Simulation summary

- chalcopyrite AgAlSe2 (I-42d): PBEsol lattice parameter along the a axis 5.908 Å, c 11.04 Å, ρ 5.049 g/cc, average distance from each atom to its closest neighbor 2.455 Å, mean Se–neighbor distance (4 nearest neighbors) 2.507 Å [experimental value: a = 5.968 Å, density = 5.07 g/cm³ (chalcopyrite, X-ray)]
- Ge4SSe2Te (Pm): rev-vdW-DF2 lattice parameter along the a axis 4.463 Å, b-axis lattice constant 3.920 Å, c 11.10 Å, ρ 5.199 g/cc, average distance from each atom to its closest neighbor 2.556 Å, conventional-cell β 90.44 degrees
- PtSe2, sheet, two layers, parallel, Se over Pt: PBE+D3(BJ) lattice parameter along the a axis 3.707 Å, average distance from each atom to its closest neighbor 2.516 Å, z$_{max}$ − z$_{min}$ of the atomic positions 8.223 Å, center-to-center interlayer distance 5.573 Å
- HfWN$_2$ (P$\bar{3}$m1): PBE lattice parameter along the a axis 2.939 Å, c 5.884 Å, ρ 14.72 g/cc, average distance from each atom to its closest neighbor 2.229 Å, mean Hf–neighbor distance (6 nearest neighbors) 2.280 Å
- VSnSe$_4$ (P2/m): PBE+D3(BJ) lattice parameter along the a axis 5.680 Å, b-axis lattice constant 3.557 Å, c 6.651 Å, ρ 6.003 g/cc, average distance from each atom to its closest neighbor 2.537 Å, conventional-cell β 91.80 degrees
- CdZnTe2 (P3m1): PBEsol lattice parameter along the a axis 4.424 Å, c 7.332 Å, ρ 5.785 g/cc, average distance from each atom to its closest neighbor 2.682 Å, mean Cd–neighbor distance (4 nearest neighbors) 2.783 Å
- WMoCSi (P3m1): r2SCAN lattice parameter along the a axis 2.987 Å, c 6.499 Å, ρ 10.58 g/cc, average distance from each atom to its closest neighbor 2.290 Å, mean W–neighbor distance (3 nearest neighbors) 2.211 Å
- CdCl$_2$, isolated sheet, 2L, θ = 0°, Cl aligned over a deeper Cl atom: PBE+D3(BJ) lattice parameter along the a axis 3.849 Å, average distance from each atom to its closest neighbor 2.653 Å, z$_{max}$ − z$_{min}$ of the atomic positions 8.777 Å, center-to-center interlayer distance 5.871 Å
- GaS, isolated sheet, two monolayers in the same orientation, sulfur above sulfur: PBE+D3(BJ) lattice parameter along the a axis 3.603 Å, average distance from each atom to its closest neighbor 2.356 Å, z$_{max}$ − z$_{min}$ of the atomic positions 13.02 Å, center-to-center interlayer distance 8.349 Å
- PtS$_2$, isolated sheet, bilayer, 0° twist, S atop Pt: PBE+D3(BJ) lattice parameter along the a axis 3.537 Å, average distance from each atom to its closest neighbor 2.388 Å, z$_{max}$ − z$_{min}$ of the atomic positions 7.850 Å, center-to-center interlayer distance 5.369 Å
- InMnO$_3$ (P6$_3$/mmc): PBEsol (remark: not the ground state) lattice parameter along the a axis 3.366 Å, c 11.75 Å, ρ 6.273 g/cc, average distance from each atom to its closest neighbor 1.980 Å, mean Mn–neighbor distance (5 nearest neighbors) 1.935 Å
- MgVAs$_2$ (P6$_3$/mmc): PBE lattice parameter along the a axis 3.531 Å, c 13.51 Å, ρ 5.123 g/cc, average distance from each atom to its closest neighbor 2.597 Å, mean As–neighbor distance (7 nearest neighbors) 2.707 Å
- ScSbTe$_3$, isolated sheet, two monolayers stacked with a 180° twist, tellurium above deeper-lying tellurium: r2SCAN+D3(BJ) lattice parameter along the a axis 4.205 Å, average distance from each atom to its closest neighbor 2.933 Å, z$_{max}$ − z$_{min}$ of the atomic positions 17.52 Å, center-to-center interlayer distance 10.43 Å
- WS2, sheet, two layers, turned 180°, S over a hollow: PBE+D3(BJ) lattice parameter along the a axis 3.159 Å, average distance from each atom to its closest neighbor 2.409 Å, z$_{max}$ − z$_{min}$ of the atomic positions 9.297 Å, center-to-center interlayer distance 6.146 Å
- SnSSe, isolated sheet, bilayer, 180° twist, Se on top of S: PBE+D3(BJ) lattice parameter along the a axis 3.735 Å, average distance from each atom to its closest neighbor 2.636 Å, z$_{max}$ − z$_{min}$ of the atomic positions 9.847 Å, center-to-center interlayer distance 6.764 Å
- HfCo$_2$Si (P4/mmm): PBEsol lattice parameter along the a axis 2.776 Å, c 6.470 Å, ρ 10.80 g/cc, average distance from each atom to its closest neighbor 2.459 Å, mean Si–neighbor distance (8 nearest neighbors) 2.364 Å
- Zn$_2$PBr, isolated sheet, two monolayers in the same orientation, bromine above bromine: PBE+D3(BJ) lattice parameter along the a axis 3.978 Å, average distance from each atom to its closest neighbor 2.364 Å, z$_{max}$ − z$_{min}$ of the atomic positions 10.38 Å, center-to-center interlayer distance 6.746 Å
- YbTlSSe (R3m): PBEsol lattice parameter along the a axis 4.020 Å, c 21.73 Å, ρ 8.001 g/cc, average distance from each atom to its closest neighbor 2.845 Å, mean Tl–neighbor distance (6 nearest neighbors) 3.140 Å
- PtO2, sheet: PBE+D3(BJ) lattice parameter along the a axis 3.139 Å, average distance from each atom to its closest neighbor 2.047 Å, z$_{max}$ − z$_{min}$ of the atomic positions 1.904 Å
- WTe$_2$, isolated sheet, two monolayers in the same orientation, tellurium above tellurium: rev-vdW-DF2 lattice parameter along the a axis 3.546 Å, average distance from each atom to its closest neighbor 2.741 Å, z$_{max}$ − z$_{min}$ of the atomic positions 11.50 Å, center-to-center interlayer distance 7.853 Å
- ordered MoS0.5Se0.5Te (P3m1, #156): PBE+D3(BJ) lattice parameter along the a axis 3.352 Å, c 12.98 Å, ρ 7.339 g/cc, average distance from each atom to its closest neighbor 2.556 Å, mean Mo–neighbor distance (6 nearest neighbors) 2.595 Å
- Mo$_2$As$_2$O (R$\bar{3}$m): PBEsol lattice parameter along the a axis 4.228 Å, c 18.94 Å, ρ 6.078 g/cc, average distance from each atom to its closest neighbor 2.108 Å, mean As–neighbor distance (4 nearest neighbors) 2.487 Å
- FeCoPdNi (Pmmm): PBEsol lattice parameter along the a axis 3.559 Å, b-axis lattice constant 3.582 Å, c 3.693 Å, ρ 9.872 g/cc, average distance from each atom to its closest neighbor 2.525 Å, mean Pd–neighbor distance (12 nearest neighbors) 2.554 Å
- S1 Sb2 Se1 Te1, 2D sheet, 2L, parallel, top-layer Te over bottom-layer S: PBE+D3(BJ) lattice parameter along the a axis 4.035 Å, average distance from each atom to its closest neighbor 2.854 Å, z$_{max}$ − z$_{min}$ of the atomic positions 17.35 Å, center-to-center interlayer distance 10.47 Å